Calculated properties

PET-OMat-S (machine-learned potential) predicts that hexagonal tungsten monocarbide has a lowest optical phonon at the zone centre (negative if imaginary) of 566.0 cm⁻¹.
MACE-MPA-0 (machine-learned potential) gives HfTiSi2 (P21/m) (-0.8% uniaxial strain along [001]) a volume of 16 Å³/atom.
PBE gives monoclinic Co$_{2}$PtNiSi$_{4}$ (Pm) (pressure: 3 GPa) a density of states within about 0.2 eV of the Fermi level of 0.311 states/eV per atom.
PBEsol gives tetragonal Pb$_{2}$TiVO$_{6}$ (P4/mmm) a net magnetic moment of 0.1 μB/atom.
r2SCAN gives orthorhombic ZrNbTa$_{2}$Si$_{2}$ (Amm2) (pressure: 6 GPa) a lattice constant a of 4.553 Å, a lattice constant b of 3.575 Å, a lattice constant c of 12.23 Å, a density of 10.05 g/cm³ and a mean distance to the nearest neighbour of 2.580 Å.
WC predicts that hexagonal CrPb (P6$_{3}$/mmc) (at the lattice parameters of CrSb) has a net magnetic moment of 1.4 μB/atom.
SevenNet-0 (machine-learned potential) gives tetragonal ThSbTe (P4/nmm) ((100) in-plane biaxial strain of -1%) an energy relative to the unstrained cell of 1.159 meV/atom and a mean in-plane stress, positive in tension of -0.604 GPa.
Experimentally, unstrained Ag2Se (P212121) has a volume of 19.80 Å³/atom (diffraction). PBEsol gives cubic disilver selenide (Ag$_{2}$Se) (Fm$\bar{3}$m) ((001) in-plane biaxial strain of +2.4%) a volume of 22 Å³/atom.
PBEsol gives tetragonal Ti$_{2}$Ta$_{2}$NbRu$_{5}$ (P4/mmm) a density of states within about 0.2 eV of the Fermi level of 0.624 states/eV per atom.
In the lab, HfCl4 (P2/c) shows a volume of 27.35 Å³/atom (diffraction). vdW-DF-cx gives HfCl4 (P2/c) a volume of 27 Å³/atom.
mBJ predicts that monoclinic In$_{2}$Ga$_{3}$Al$_{3}$N$_{8}$ (Pm) ((001) in-plane biaxial strain of -3%) has a mean electron effective mass of 0.30 m_e.
LAK predicts that NaCl-type caesium iodide ((001) in-plane biaxial strain of -1.5%) has an energy relative to the unstrained cell of 3.155 meV/atom and a mean in-plane stress, positive in tension of -0.561 GPa.